Task: estimate the DFT-r2SCAN result for ZnBe₃Se₄ (P-43m).
Answer: cell length a 5.296 Å, calculated density 4.564 g/cm^3, average distance from each atom to its closest neighbor 2.277 Å, shortest Be nearest-neighbour distance 2.259 Å and maximum first-shell Be–neighbour separation r_max 2.259 Å

Task: estimate the HSE06+D3 result for SrTeSO₆ (R3).
Answer: maximum phonon frequency at Γ (simulation cell) 1239 cm^-1

Task: estimate the DFT-HSE06 result for ScAgGa (Imm2).
Answer: density of electronic states g(E) within roughly 0.4 eV on either side of the Fermi level 0.350 states/eV per atom

Q: What does DFT-PBEsol give for CdPbSe₂ (Pmc2₁) (remark: without LO-TO splitting)?
A: The highest phonon wavenumber at q = 0 (without LO–TO splitting) is 190 cm^-1.

Task: estimate the PET-MAD-S 1.6 (machine-learned potential) result for GaZnMg₂Ba (I4mm).
Answer: B_0 33 GPa

Q: What does HSEsol give for Ni₂TaTi₃ (Fmm2) (cell parameters taken from Zr₃TaNi₂)?
A: The calculated VBM–CBM gap is 0.0 eV.

Q: What does DFT-PBEsol give for PtMgAs (F-43m)?
A: The density of electronic states g(E) within roughly 0.2 eV on either side of the Fermi level is 0.426 states/eV per atom, the Fermi velocity averaged over the Fermi surface is 7.109 10⁵ m/s, the free-carrier plasma energy averaged over all directions is 5.857 eV and the bulk resistivity × MFP, directional mean is 11.14 10⁻¹⁶ Ω m².

Q: What does DFT-r2SCAN give for Ga₃BN₄ (P-43m)?
A: The maximum phonon frequency at Γ (simulation cell) is 747.6 cm^-1 and the formation energy referenced to the F-43m phases of BN and GaN is 205.3 meV per atom.

Task: estimate the DFT (LDA) result for chalcopyrite AgGaSe2 (I-42d) (+2.4% uniaxial strain along [110]).
Answer: minimum optical phonon frequency ω_min at the Γ point (imaginary modes negative) 12.77 cm^-1

Q: What does DFT-r2SCAN give for Y4SiSeS2 (P2/m)?
A: The electron-phonon resistivity at 300 K is 22 μΩ-cm.

Q: What does DFT (LDA) give for In₂Pt₃Zr₂ (R-3m) (remark: doubtful: it includes the strain energy of another functional's geometry)?
A: The formation enthalpy is -0.7 eV atom⁻¹.

Task: estimate the SevenNet-l3i5 (machine-learned potential) result for Al₄PtLaGe₂ (R-3m).
Answer: minimum optical phonon frequency ω_min at the Γ point (imaginary modes negative) 49.84 cm^-1

Q: What does optB88-vdW give for titanium dichloride (R3m)?
A: The minimum optical phonon frequency ω_min at the Γ point (imaginary modes negative) is 194.2 cm^-1.

Q: What does TASK give for Li₂KCsTe₂ (P4mm)?
A: The conduction-band effective mass is 0.62 m0.

Task: estimate the DFT-PBEsol result for Al3NP2 (Imm2) (remark: without LO-TO splitting).
Answer: highest phonon wavenumber at q = 0 (without LO–TO splitting) 655 cm^-1

Task: estimate the PET-MAD-S 1.6 (machine-learned potential) result for Al₂Ga₂N₃As (P3m1) ((0001)-plane biaxial strain: +2%).
Answer: volume 13 Å³/atom

Task: estimate the DFT-r2SCAN result for MoCaSe₄ (I4₁/a) (remark: without LO-TO splitting).
Answer: highest phonon wavenumber at q = 0 (without LO–TO splitting) 346 cm^-1

Q: What does r2SCAN+D3(BJ)-ATM give for SnSr₂O₂SeS (Cm) (remark: doubtful: it includes the strain energy of another functional's geometry)?
A: The formation enthalpy is -2.2 eV atom⁻¹.

Task: estimate the DFT-PBEsol result for VCu₃Se₃Te (R3m) (remark: doubtful).
Answer: average high-frequency dielectric constant 9.763, average lattice thermal conductivity at 300 K 6.562 W/m-K, in-plane (⊥ c) lattice thermal conductivity at 300 K 6.457 W/m-K, c-axis lattice thermal conductivity at 300 K 6.771 W/m-K, mean phonon thermal conductivity κ_ph at 300 K, excluding phonon-isotope scattering 6.708 W/m-K and orientationally averaged refractive index in the long-wavelength limit 3.124

Task: estimate the DD-PBE0 result for Al₃Ga₂InSb₆ (Pmm2).
Answer: calculated minimum direct energy gap 0.834 eV

Task: estimate the r2SCAN+rVV10 result for Pt₂ZrS₂Te₄ (P3m1) ((0001)-plane biaxial strain: +1.5%).
Answer: strain component in the direction normal to (0001) -1.856 %

Task: estimate the vdW-DF2 result for Mo₃Ti (P4/mmm).
Answer: calculated VBM–CBM gap 0.0 eV

Q: What does r2SCAN+rVV10 give for SnAg₂Cu₂Sb (P4mm)?
A: The volume is 18 Å³/atom.

Q: What does DFT-PBEsol give for PtCa₂O₄ (Pbam)?
A: The G_H is 59.28 GPa, the aggregate Young's modulus Y (VRH) is 154.1 GPa, the Poisson's ratio (Hill) is 0.300, the polycrystalline longitudinal sound velocity is 5.645 km s⁻¹ and the speed of sound (shear waves, polycrystal) is 3.019 km s⁻¹.

Task: estimate the DFT (LDA) result for CdMgC₂N₄ (R-3m) (1/1 SL).
Answer: harmonic mean of the directional hole effective masses 1.122 m0

Q: What does DFT-r2SCAN give for SnZn₂GeP₄ (I-4) (under +3.6% shear between [100] and [001])?
A: The static k value is 13.

Task: estimate the DFT (LDA) result for AsSe₂ (C2/m) (remark: without LO-TO splitting).
Answer: highest phonon wavenumber at q = 0 (without LO–TO splitting) 266 cm^-1

Q: What does DFT-HSE06 give for BaAs (P-6m2)?
A: The calculated VBM–CBM gap is 0.9 eV.

Task: estimate the DFT-PBEsol result for PtLa₂Si₃ (C2).
Answer: volume 21 Å³/atom

Task: estimate the LDA (VWN) result for cubic niobium carbide (under +5.4% shear between [110] and [001]).
Answer: calculated VBM–CBM gap 0.0 eV
When unstrained NbC (Fm-3m) is measured, the band gap is 0 eV (a metal, no gap).

Q: What does DFT-PBEsol give for Ta2V3W (R-3m) (remark: without LO-TO splitting)?
A: The highest phonon wavenumber at q = 0 (without LO–TO splitting) is 400 cm^-1.

Task: estimate the DFT-HSE06 result for Ga₃InP₃As (Amm2) (+1% [001] uniaxial strain).
Answer: volume 22 Å³/atom